{"formula": "AlZn2Mo", "sg": "P4/mmm, no. 123", "case": "[100]–[001] shear strain: +3%", "xc": "HSE06 hybrid DFT", "lowest zone-center optical phonon frequency (negative if imaginary) [cm-1]": 168.4}
{"formula": "NaScSTe", "sg": "Cc", "xc": "HSE06 hybrid DFT", "me* [m_e]": 0.70}
{"formula": "TiAg3F7", "sg": "Cm, no. 8", "xc": "r2SCAN meta-GGA", "formation energy per atom [eV per atom]": -2.3}
{"formula": "Ag2MgGeO4", "sg": "I-4, no. 82", "xc": "PET-MAD-S 1.6 (machine-learned potential)", "volume [A^3/atom]": 14}
{"formula": "CaNbB4", "sg": "P6/mmm", "xc": "HSE06 hybrid DFT", "formation energy per atom [eV per atom]": -0.6}
{"formula": "PtLi2K2O4", "sg": "C2/m, no. 12", "case": "uniaxial strain ε = +0.5% along [001]", "xc": "MGGAC", "calculated lowest direct bandgap [eV]": 2.356}
{"formula": "LaTi2Si2N", "sg": "I4/mmm", "xc": "HISS", "remark": "without LO-TO splitting", "ω_max(Γ) [cm-1]": 1009}
{"formula": "AgSnGe", "sg": "F-43m, no. 216", "case": "at the lattice parameters of SnPtGe", "xc": "DFT (PBEsol)", "lowest zone-center optical phonon frequency (negative if imaginary) [cm-1]": 130.6}
{"formula": "PbSnAg6Ba2", "sg": "Amm2, no. 38", "xc": "optPBE-vdW", "remark": "doubtful: the cell and its end members may not have kept one structure", "energy of mixing ΔE_mix (reference states: BaAg3Sn and BaAg3Pb, both in space group I4mm) [meV atom⁻¹]": -0.638}
{"formula": "ordered Hf0.5Zr0.5S1.25Te0.75", "sg": "Pm, no. 6", "xc": "rVV10", "formation energy per atom [eV per atom]": -1.3}
{"formula": "Hg3ZnSe3Te", "sg": "R3m", "xc": "optPBE-vdW", "GH [GPa]": 12.72, "E_VRH [GPa]": 34.52, "single-crystal elastic constant C11 [GPa]": 59.23, "single-crystal elastic constant C12 [GPa]": 29.37, "single-crystal elastic constant C13 [GPa]": 28.95, "single-crystal elastic constant C33 [GPa]": 69.99}
{"formula": "NbCsNa2O4", "sg": "I-42m, no. 121", "case": "-2% equibiaxial strain in (001)", "xc": "HSE06 hybrid DFT", "volume [A^3/atom]": 18}
{"formula": "Nb4ZrS9Te", "sg": "P3m1", "xc": "rVV10", "volume [A^3/atom]": 21}
{"formula": "TiSi4C5", "sg": "I-4, no. 82", "xc": "HSEsol", "calculated band-gap energy [eV]": 2.6}
{"formula": "V2Ba2Se2OF2", "sg": "I4/mmm, no. 139", "case": "uniaxial strain ε = +0.75% along [100]", "xc": "HSE06 hybrid DFT", "remark": "not the ground state", "net spin moment [μB per atom]": 0.7}
{"formula": "Al2Er", "sg": "P6/mmm, no. 191", "xc": "r2SCAN meta-GGA", "remark": "doubtful", "formation energy per atom [eV per atom]": -0.5}
{"formula": "AgInAu", "sg": "R-3m, no. 166", "xc": "MACE-MPA-0 (machine-learned potential)", "formation energy per atom [eV per atom]": -0.1}
{"formula": "ordered BeMgS0.5Te1.5", "sg": "Pmm2, no. 25", "xc": "DFT (PBEsol)", "polycrystalline transverse sound velocity [km s⁻¹]": 2.193, "Debye temperature ΘD from the average sound velocity [K]": 251.3}
{"formula": "CoZn2MnSe4", "sg": "P-42m, no. 111", "case": "uniaxial strain ε = +0.75% along [001]", "xc": "HSE06 hybrid DFT", "volume [A^3/atom]": 24}
{"formula": "CdN6", "sg": "C2, no. 5", "case": "uniaxial strain ε = +1.2% along [100]", "xc": "DFT-LDA", "volume [A^3/atom]": 13}
{"formula": "TlTi2", "sg": "I4/mmm, no. 139", "xc": "DFT (PBEsol)", "volume [A^3/atom]": 18}
{"formula": "SnZnSeO6", "sg": "P312, no. 149", "case": "at the lattice parameters of CdSnSeO6", "xc": "DFT (PBEsol)", "lowest zone-center optical phonon frequency (negative if imaginary) [cm-1]": -43.68}
{"formula": "CuAuK2S2", "sg": "C2/m, no. 12", "case": "at the lattice parameters of K2AuCuSe2", "xc": "DSH", "calculated band-gap energy [eV]": 3.6}
{"formula": "CrB4", "sg": "Immm, no. 71", "case": "uniaxial strain ε = +0.8% along [100]", "xc": "r2SCAN meta-GGA", "lowest zone-center optical phonon frequency (negative if imaginary) [cm-1]": 381.6}
{"formula": "InCdGaF6", "sg": "P312", "xc": "HSE06 hybrid DFT", "calculated band-gap energy [eV]": 3.7}
{"formula": "Al2B2PAs3", "sg": "Cm", "xc": "PBEsol+D3", "hole conductivity effective mass (directional harmonic mean) [m_e]": 0.286}
{"formula": "CrAs2", "sg": "P-6m2, no. 187", "xc": "r2SCAN meta-GGA", "lattice parameter a [Å]": 3.353, "unit-cell edge length c [Å]": 5.283, "crystal density [g/cc]": 6.517, "average nearest-neighbor distance [Å]": 2.400}
{"formula": "chalcopyrite CdGeAs2", "case": "uniaxial strain ε = +3% along [110]", "xc": "DFT-LDA", "lowest zone-center optical phonon frequency (negative if imaginary) [cm-1]": 44.79}
{"formula": "Fr3HBrCl", "sg": "C2/m", "xc": "r2SCAN meta-GGA", "maximum phonon frequency at Γ (simulation cell) [cm-1]": 538.5, "energy of mixing ΔE_mix (reference states: Fr3HCl2 and Fr3HBr2, both in space group P-3m1) [meV atom⁻¹]": 2.798}
{"formula": "ZnSr2Se2F2", "sg": "P-4m2, no. 115", "xc": "mBEEF", "calculated band-gap energy [eV]": 2.7}
{"formula": "rutile-type ZrO2", "sg": "P42/mnm, no. 136", "case": "at 6 GPa", "xc": "HSE06 hybrid DFT", "calculated lowest direct bandgap [eV]": 5.247, "experiment": "ZrO2 (monoclinic, P21/c) at ambient pressure: smallest direct gap = 5.3 eV (electron energy loss spectroscopy)"}
{"formula": "GaAuYMg", "sg": "F-43m, no. 216", "case": "uniaxial strain ε = +2% along [110]", "xc": "HSE06 hybrid DFT", "lowest zone-center optical phonon frequency (negative if imaginary) [cm-1]": 78.27}